## monoclinic NaFeW2O8 (#13)
PBE+U results
lattice constant a: 10.02 Å
lattice constant b: 5.819 Å
lattice constant c: 5.084 Å
β of the conventional cell: 91.00 °
lab value: a = 9.88, b = 5.72, c = 4.94 Å (on the paper's own axes)

## orthorhombic W3MoS8 (#44), (010) biaxial strain, ε = -0.8%
DFT (LDA) results
calculated smallest direct gap: 1.503 eV
lab value: Mo0.25W0.75S2 (alloy, P63/mmc): optical gap = 1.9 eV (1 layer, reflectance contrast at room temperature)

## trigonal Hf4Cr2BN (#164)
DFT-PBE results
net moment: 0.54 μB per atom

## rhombohedral CsO3Cl (#160)
DFT-r2SCAN results
volume: 19.6 Å³ per atom
lab value: volume = 19.67 Å³/atom (298 K, diffraction)

## SnSiGe2 (P3m1)
DFT-r2SCAN results
density of states at the Fermi level: 0.029 states/eV per atom

## rock-salt BaO (#225), P = 1 GPa
DFT-PBEsol results
volume: 20.7 Å³ per atom

## orthorhombic RuNbO4 (#65), -2.4% strain applied along the [010] axis
MACE-MPA-0 (machine-learned potential) results
volume: 11.5 Å³ per atom

## rock-salt AgCl (#225), (111) biaxial strain, ε = -2%
PBE+D3(BJ) results
volume: 21.0 Å³ per atom
lab value: unstrained AgCl (Fm-3m): volume = 21.33 Å³/atom (diffraction)

## hexagonal Y2ScAlO6 (#187), P = 3 GPa
DFT-PBEsol results
static permittivity: 17.9

## orthorhombic NbWMo2S8 (#25), -1% strain applied along the [010] axis
GFN1-xTB (tight binding) results
density of states within about 0.4 eV of the Fermi level: 0.320 states/eV per atom
energy relative to the unstrained cell: 0.520 meV/atom
uniaxial stress, positive in tension: -0.934 GPa

## trigonal Mg4GeSiO8 (#156)
DFT-PBE results
hole mass (harmonic mean over directions): 3.463 m_e

## SnZnSSe, sheet, +1% in-plane uniaxial strain perpendicular to the shortest lattice vector
DFT-HSE06 results
calculated smallest direct gap: 1.239 eV

## orthorhombic Hf4ZrC2N3 (#44), (001) biaxial strain, ε = +1%
DFT-PBEsol results
density of states within about 0.2 eV of the Fermi level: 0.273 states/eV per atom

## B2 NiAl (#221), P = 5 GPa
DFT-r2SCAN results
density of states within about 0.2 eV of the Fermi level: 0.390 states/eV per atom
mean Fermi velocity: 7.662 10⁵ m/s
melting point: 2292 K
lab value: NiAl (Pm-3m) at ambient pressure: melting point = 1911 K

## NiCl2, sheet, with the lattice vectors of ZnCl2
DFT-PBE results
electron affinity: 5.64 eV

## orthorhombic VSi4C5 (#44)
DFT-PBEsol results
density of states within about 0.2 eV of the Fermi level: 0.305 states/eV per atom
spin polarisation near the Fermi level: 80.79 %
largest spin moment on one atom: 0.644 μB